As measured, WS2 (3R, R3m) at ambient pressure has a = 3.162, c = 18.5 Å and a density of 7.73 g/cm³. We ran PBE+D3(BJ) on 3R-tungsten disulfide in R3m (at 1.5 GPa) and found that its lattice parameter along the a axis is 3.145 angstrom, its length of lattice vector c is 17.75 angstrom, its ρ<sub>calc</sub> is 8.122 g/cm3, its ⟨d<sub>NN</sub>⟩ is 2.403 angstrom, its minimum distance from W to its nearest neighbors is 2.402 angstrom and its first-shell W bond distance (max.) is 2.404 angstrom.

We ran r2SCAN meta-GGA on K2GaBO4 in F-43m and found that its lattice parameter along the a axis is 7.547 angstrom, its ρ<sub>calc</sub> is 3.441 g/cm3 and its ⟨d<sub>NN</sub>⟩ is 1.927 angstrom.

Experimentally, Bi2 O6 Sr1 (P-31m) has a = 5.541, c = 5.34 Å (diffraction). We ran DFT (PBEsol) on Bi2 O6 Sr1 in P-31m and found that its lattice parameter along the a axis is 5.581 angstrom, its length of lattice vector c is 5.345 angstrom, its ρ<sub>calc</sub> is 6.929 g/cm3, its ⟨d<sub>NN</sub>⟩ is 2.170 angstrom, its minimum distance from O to its nearest neighbors is 2.123 angstrom and its first-shell O bond distance (max.) is 2.123 angstrom.

When F7 Hf1 K1 Ni1 in Cmcm is calculated with PBE+U, the lattice parameter along the a axis is 6.525 angstrom, the unit-cell parameter b is 11.08 angstrom and the length of lattice vector c is 8.026 angstrom.

We ran DFT (PBEsol) on As1 Ga1 In1 N1 in P3m1 and found that its lattice parameter along the a axis is 3.605 angstrom, its length of lattice vector c is 6.618 angstrom, its ρ<sub>calc</sub> is 6.096 g/cm3, its ⟨d<sub>NN</sub>⟩ is 2.237 angstrom, its minimum distance from As to its nearest neighbors is 2.516 angstrom and its first-shell As bond distance (max.) is 2.552 angstrom.

When Co1 Cu1 Pt1 in P3m1 (+1.5% biaxial strain in the (0001) plane) is calculated with DFT (PBE), the lattice parameter along the a axis is 2.716 angstrom, the length of lattice vector c is 6.311 angstrom, the ρ<sub>calc</sub> is 13.08 g/cm3, the ⟨d<sub>NN</sub>⟩ is 2.565 angstrom, the minimum distance from Co to its nearest neighbors is 2.530 angstrom and the first-shell Co bond distance (max.) is 2.716 angstrom.

When Se8 Sn3 Ti1 in P2/m (+2.25% biaxial strain in the (100) plane) is calculated with r2SCAN+D3(BJ), the lattice parameter along the a axis is 5.997 angstrom, the unit-cell parameter b is 7.725 angstrom, the length of lattice vector c is 6.697 angstrom, the ρ<sub>calc</sub> is 5.543 g/cm3, the ⟨d<sub>NN</sub>⟩ is 2.656 angstrom and the minimum distance from Sn to its nearest neighbors is 2.709 angstrom.

When CoNi3Ge4 in Pm (-1% uniaxial strain along [001]) is calculated with DFT (PBEsol), the lattice parameter along the a axis is 5.313 angstrom, the unit-cell parameter b is 3.403 angstrom, the length of lattice vector c is 5.743 angstrom, the ρ<sub>calc</sub> is 8.405 g/cm3, the ⟨d<sub>NN</sub>⟩ is 2.316 angstrom and the minimum distance from Ni to its nearest neighbors is 2.307 angstrom.

We ran DFT (PBEsol) on Ag1 Li1 Na6 S4 in C2/m (-2% biaxial strain in the (010) plane) and found that its lattice parameter along the a axis is 13.76 angstrom, its unit-cell parameter b is 6.929 angstrom, its length of lattice vector c is 6.253 angstrom, its ρ<sub>calc</sub> is 2.364 g/cm3, its ⟨d<sub>NN</sub>⟩ is 2.527 angstrom and its minimum distance from Na to its nearest neighbors is 2.725 angstrom.

We ran DFT (PBE) on K1 La1 O6 Sr1 W1 in F-43m and found that its lattice parameter along the a axis is 8.605 angstrom, its ρ<sub>calc</sub> is 5.686 g/cm3 and its ⟨d<sub>NN</sub>⟩ is 2.204 angstrom.

We ran PBE+D3(BJ) on Al4S3Se3 in P2/m and found that its lattice parameter along the a axis is 6.163 angstrom, its unit-cell parameter b is 3.560 angstrom, its length of lattice vector c is 9.017 angstrom, its ρ<sub>calc</sub> is 3.702 g/cm3, its ⟨d<sub>NN</sub>⟩ is 2.402 angstrom and its β angle of the conventional unit cell is 90.67 degrees.

When Al1 As2 In2 P1 in Cm (+1.6% uniaxial strain along [010]) is calculated with DFT-LDA, the lattice parameter along the a axis is 13.58 angstrom, the unit-cell parameter b is 4.185 angstrom, the length of lattice vector c is 5.760 angstrom, the ρ<sub>calc</sub> is 4.895 g/cm3, the ⟨d<sub>NN</sub>⟩ is 2.442 angstrom and the minimum distance from Al to its nearest neighbors is 2.344 angstrom.

When HoNi9Ge4 in I4/mcm is calculated with DFT (PBE), the lattice parameter along the a axis is 7.905 angstrom and the length of lattice vector c is 11.73 angstrom.

We ran DFT (PBE) on Al1 Ga3 N6 Sc2 in Cm (at 3 GPa) and found that its lattice parameter along the a axis is 9.536 angstrom, its unit-cell parameter b is 4.395 angstrom, its length of lattice vector c is 6.075 angstrom, its ρ<sub>calc</sub> is 5.651 g/cm3, its ⟨d<sub>NN</sub>⟩ is 2.085 angstrom and its minimum distance from N to its nearest neighbors is 2.038 angstrom.

We ran DFT (PBE) on Cd1 Te3 Zn2 in Cm (Cm order with 44% unlike pairs) and found that its lattice parameter along the a axis is 16.61 angstrom, its unit-cell parameter b is 4.462 angstrom, its length of lattice vector c is 10.68 angstrom, its ρ<sub>calc</sub> is 5.464 g/cm3, its ⟨d<sub>NN</sub>⟩ is 2.707 angstrom and its β angle of the conventional unit cell is 105.9 degrees.

We ran DFT (PBEsol) on C1 N2 Ta2 W1 in Amm2 (+0.8% biaxial strain in the (100) plane) and found that its lattice parameter along the a axis is 2.847 angstrom, its unit-cell parameter b is 8.853 angstrom, its length of lattice vector c is 5.100 angstrom, its ρ<sub>calc</sub> is 15.13 g/cm3, its ⟨d<sub>NN</sub>⟩ is 2.207 angstrom and its minimum distance from N to its nearest neighbors is 2.212 angstrom.

When Br6 Cs1 Ge2 Rb1 in Pm is calculated with r2SCAN meta-GGA, the lattice parameter along the a axis is 6.274 angstrom, the unit-cell parameter b is 7.526 angstrom, the length of lattice vector c is 8.279 angstrom, the ρ<sub>calc</sub> is 3.729 g/cm3, the ⟨d<sub>NN</sub>⟩ is 2.715 angstrom and the β angle of the conventional unit cell is 106.2 degrees.

When Hf1 O8 Ti1 Zr2 in Amm2 is calculated with r2SCAN meta-GGA, the lattice parameter along the a axis is 3.545 angstrom, the unit-cell parameter b is 7.070 angstrom, the length of lattice vector c is 10.42 angstrom, the ρ<sub>calc</sub> is 6.826 g/cm3 and the ⟨d<sub>NN</sub>⟩ is 2.004 angstrom.

When Sb1 Sc1 Se2 Te1 in R3m (+0.75% uniaxial strain along [1-100]) is calculated with PBE+D3(BJ), the lattice parameter along the a axis is 4.004 angstrom, the length of lattice vector c is 28.57 angstrom, the ρ<sub>calc</sub> is 5.708 g/cm3, the ⟨d<sub>NN</sub>⟩ is 2.791 angstrom, the minimum distance from Te to its nearest neighbors is 2.838 angstrom and the first-shell Te bond distance (max.) is 2.842 angstrom.

We ran r2SCAN meta-GGA on C1 N3 Nb4 in P3m1 and found that its lattice parameter along the a axis is 3.117 angstrom, its length of lattice vector c is 21.04 angstrom, its ρ<sub>calc</sub> is 7.987 g/cm3 and its ⟨d<sub>NN</sub>⟩ is 2.195 angstrom.

We ran DFT (PBE) on O5 Si1 Zn3 in P4/nmm (-0.5% biaxial strain in the (001) plane) and found that its lattice parameter along the a axis is 6.433 angstrom, its length of lattice vector c is 4.760 angstrom, its ρ<sub>calc</sub> is 5.128 g/cm3, its ⟨d<sub>NN</sub>⟩ is 1.810 angstrom, its minimum distance from Zn to its nearest neighbors is 1.912 angstrom and its first-shell Zn bond distance (max.) is 2.376 angstrom.

When Al2 B3 N3 P2 in Cm (at 15 GPa) is calculated with r2SCAN meta-GGA, the lattice parameter along the a axis is 9.536 angstrom, the unit-cell parameter b is 2.992 angstrom, the length of lattice vector c is 7.395 angstrom, the ρ<sub>calc</sub> is 3.347 g/cm3, the ⟨d<sub>NN</sub>⟩ is 1.681 angstrom and the minimum distance from Al to its nearest neighbors is 1.839 angstrom.

In the lab, Nb3Sn (Cr3Si type, Pm-3n) at ambient pressure shows a density of 8.95 g/cm³. We ran r2SCAN meta-GGA on niobium-tin in Pm-3m (at 1.5 GPa) and found that its lattice parameter along the a axis is 4.199 angstrom, its ρ<sub>calc</sub> is 8.912 g/cm3, its ⟨d<sub>NN</sub>⟩ is 2.969 angstrom, its minimum distance from Nb to its nearest neighbors is 2.969 angstrom, its first-shell Nb bond distance (max.) is 2.969 angstrom and its ΔV/V is -0.880 %.

We ran DFT (PBE) on Hf1 O1 S3 Zr1 in Amm2 and found that its lattice parameter along the a axis is 3.557 angstrom, its unit-cell parameter b is 8.698 angstrom, its length of lattice vector c is 7.665 angstrom, its ρ<sub>calc</sub> is 5.348 g/cm3 and its ⟨d<sub>NN</sub>⟩ is 2.327 angstrom.

We ran r2SCAN meta-GGA on Br1 Cs1 I5 Rb1 Si1 in Imm2 and found that its lattice parameter along the a axis is 8.069 angstrom, its unit-cell parameter b is 8.119 angstrom, its length of lattice vector c is 11.28 angstrom, its ρ<sub>calc</sub> is 4.319 g/cm3, its ⟨d<sub>NN</sub>⟩ is 2.922 angstrom and its minimum distance from Rb to its nearest neighbors is 4.006 angstrom.

We ran DFT (PBE) on Mo2 W5 in Fmmm (+1.5% biaxial strain in the (001) plane) and found that its lattice parameter along the a axis is 3.226 angstrom, its unit-cell parameter b is 4.561 angstrom, its length of lattice vector c is 31.11 angstrom, its ρ<sub>calc</sub> is 16.12 g/cm3, its ⟨d<sub>NN</sub>⟩ is 2.744 angstrom and its minimum distance from Mo to its nearest neighbors is 2.740 angstrom.

In the lab, In2O3 (Pbcn) shows a = 7.929, b = 5.482, c = 5.59 Å (powder, on the paper's own axes). In the lab, In2O3 (bixbyite, Ia-3) shows a density of 7.17 g/cm³ (theoretical (X-ray) density). We ran DFT (PBEsol) on In2O3 in Pbcn and found that its lattice parameter along the a axis is 7.977 angstrom, its unit-cell parameter b is 5.528 angstrom, its length of lattice vector c is 5.615 angstrom, its ρ<sub>calc</sub> is 7.448 g/cm3, its ⟨d<sub>NN</sub>⟩ is 2.146 angstrom and its minimum distance from In to its nearest neighbors is 2.140 angstrom.

We ran DFT (PBEsol) on O5 Ti1 W1 in Amm2 and found that its lattice parameter along the a axis is 3.760 angstrom, its unit-cell parameter b is 3.801 angstrom, its length of lattice vector c is 12.67 angstrom, its ρ<sub>calc</sub> is 5.715 g/cm3, its ⟨d<sub>NN</sub>⟩ is 1.883 angstrom and its minimum distance from W to its nearest neighbors is 1.815 angstrom.

We ran DFT (PBEsol) on Fe1 Mo1 Pt2 in Pmmm and found that its lattice parameter along the a axis is 2.705 angstrom, its unit-cell parameter b is 3.910 angstrom, its length of lattice vector c is 5.339 angstrom, its ρ<sub>calc</sub> is 15.94 g/cm3 and its ⟨d<sub>NN</sub>⟩ is 2.654 angstrom.

When Si4 Ti2 V1 Zr1 in Pmmm (at 6 GPa) is calculated with r2SCAN meta-GGA, the lattice parameter along the a axis is 3.565 angstrom, the unit-cell parameter b is 4.245 angstrom, the length of lattice vector c is 7.550 angstrom, the ρ<sub>calc</sub> is 5.090 g/cm3, the ⟨d<sub>NN</sub>⟩ is 2.559 angstrom and the minimum distance from Si to its nearest neighbors is 2.515 angstrom.

Measurements on Ba2 Co1 H6 O6 (P21/c) find a = 6.085 Å (298 K, diffraction, on the paper's own axes). We ran DFT (PBE) on Ba2 Co1 H6 O6 in P2<sub>1</sub>/c (+1.2% biaxial strain in the (010) plane) and found that its lattice parameter along the a axis is 6.046 angstrom, its unit-cell parameter b is 6.434 angstrom, its length of lattice vector c is 10.42 angstrom, its ρ<sub>calc</sub> is 4.318 g/cm3, its ⟨d<sub>NN</sub>⟩ is 1.275 angstrom and its minimum distance from Co to its nearest neighbors is 2.021 angstrom.

In experiments on MnBr2 (hexagonal, P-3m1), the density is 4.38 g/cm³. When manganese(II) bromide in C2/m is calculated with rev-vdW-DF2, the lattice parameter along the a axis is 6.625 angstrom, the unit-cell parameter b is 3.824 angstrom, the length of lattice vector c is 6.208 angstrom, the ρ<sub>calc</sub> is 4.535 g/cm3, the ⟨d<sub>NN</sub>⟩ is 2.674 angstrom and the β angle of the conventional unit cell is 90.24 degrees.